Simulation summary

Crystal & Symmetry & System & Functional & Result & measured \\
\hline
MnTiI2Cl2 & P-3m1, No. 164 & double counting: following, kelvin: 600 & PBEsol+DMFT at 600 K, paramagnetic & largest screened local moment along one axis from paramagnetic DMFT 4.9 Bohr magnetons; highest DMFT-calculated instantaneous local moment along the quantization axis 4.91 Bohr magnetons & - \\
Li3Cu2Cr5Se10 & R3m, No. 160 & element: Cu & r2SCAN+rVV10 & binding energy averaged over all Cu atoms in the crystal 0.33 eV atom⁻¹; volume expansion on Cu insertion, relative to the empty host 7.7 %; ΔE vs. competing phases (all Cu extracted) 26 meV/atom; mean copper binding energy 0.33 eV; energy relative to competing phases after complete removal of copper 26 meV/atom & - \\
Fe3V3O10 & P-1, No. 2 & - & r2SCAN+U & largest atomic magnetic moment 3.94 Bohr magnetons; net magnetization 0.07 T; ferromagnetic stabilization energy relative to the lowest competing magnetic order -106 meV per magnetic atom & - \\
FePt5As & P4/mmm, No. 123 & - & r2SCAN & calculated density 16.78 g/cm^3; cohesive energy per atom 5.43 eV atom⁻¹; Fermi-level density of states 0.22 per eV per atom & - \\
CsMn(CN)3 & I4/mmm & - & r2SCAN+rVV10 & average volume per atom 16.6 Å³ per atom & CsMn(CN)3 (Fm-3m): volume = 18.64 Å³/atom (293 K, diffraction) \\
CsTl4Sr2I9 & Cm, No. 8 & - & HSE06 & calculated band gap 3.05 eV & - \\
rock-salt scandium monosulfide & Fm-3m, No. 225 & - & r2SCAN+D4 & magnetic moment per atom 0.00 Bohr magnetons per atom & - \\
Li2Mn4Au3 & C2, No. 5 & - & r2SCAN & E_f -0.35 eV atom⁻¹ & - \\
V2MoO8 & Pmmn & - & r2SCAN+rVV10 & magnetic moment per atom 0.00 Bohr magnetons per atom & - \\
CaMnC & P42/mmc, No. 131 & - & PBE & average volume per atom 17.0 Å³ per atom & - \\
InSb2Se4Br & C2/m & - & HSE06 & calculated direct gap Eg^dir 1.69 eV & band gap = 1.35 eV (UV-vis diffuse reflectance) \\
Cs3CdBr5 & I4/mcm, No. 140 & - & DD-r2SCANH with spin-orbit coupling & difference between the lowest direct and fundamental band gaps (E_dir − Eg) in DD-r2SCANH 0.00 eV & - \\